CaBe2CS (space group P3m1, no. 156) (+1.2% isotropic strain within the (0001) plane) was studied in PBE0@PBE, where its calculated band gap Eg equals 2.9 eV.
InGa3N3As (space group P3m1, no. 156) was studied in HSE06, where its calculated band gap Eg equals 0.0 eV.
ScAlN2 (space group R-3m, no. 166) was studied in HSE06+D3(BJ), where its calculated band gap Eg equals 1.6 eV.
Within optB88-vdW, CuSnO2 (space group P4mm, no. 99) (+1% isotropic strain within the (001) plane) is found to have a calculated band gap Eg of 0.0 eV.
Measurements on Al0.5Ga1.5O3 (alloy, monoclinic beta, C2/m) find a band gap of 5.15 eV (film, XPS energy loss onset). Ga3AlO6 (space group R3, no. 146) (+3% biaxial strain in (0001), no Poisson relaxation) was studied in PBE, where its calculated band gap Eg equals 2.3 eV.
In experiments on unstrained ZnSe0.5Te0.5 (alloy, F-43m), the band gap is 2.3 eV. Within LDA, Zn2SeTe (space group P3m1, no. 156) (-0.75% isotropic strain within the (11-20) plane) is found to have a calculated band gap Eg of 0.4 eV.
GaHfAs2F (space group P-6m2, no. 187) was studied in PBEsol, where its calculated band gap Eg equals 0.0 eV.
Measurements on unstrained BN (hexagonal, P63/mmc) find a band gap of 5.96 eV (indirect). boron nitride (space group P63/mmc, no. 194) (+2% biaxial strain in (0001), no Poisson relaxation) was studied in r²SCAN+rVV10, where its calculated band gap Eg equals 3.9 eV.
Experiment gives unstrained Sr2GaNbO6 (I4/m) a band gap of 3.8 eV (powder, diffuse reflectance). Sr2GaNbO6 (space group P4/mmm) (+2.4% shear strain between [100] and [001]) was studied in PBE, where its calculated band gap Eg equals 0.7 eV.
Ga4Sb3P (space group P-43m, no. 215) was studied in r2SCAN, where its calculated band gap Eg equals 0.2 eV.
Within vdW-DF-cx, CdZnSi4O10 (space group Amm2) is found to have a calculated band gap Eg of 2.7 eV.
Within r2SCAN, YScTa2O8 (space group P2) (+1.5% biaxial strain in the (010) plane, other dimensions held) is found to have a calculated band gap Eg of 4.5 eV.
Within PBEsol, ZrNbAg2 (space group Amm2, no. 38) (constrained to the ZrNbCu2 lattice) is found to have a calculated band gap Eg of 0.0 eV.
Within PBE0@PBE, AgInSTe (space group C2, no. 5) (C2 atomic arrangement) (remark: doubtful: the gap is so narrow that the bands may be crossed or inverted) is found to have a calculated band gap Eg of 0.1 eV.
YScGaN3 (space group P3m1, no. 156) was studied in HSE06, where its calculated band gap Eg equals 1.9 eV.
HgBe2STe2 (space group P3m1) was studied in HSE06, where its calculated band gap Eg equals 0.5 eV.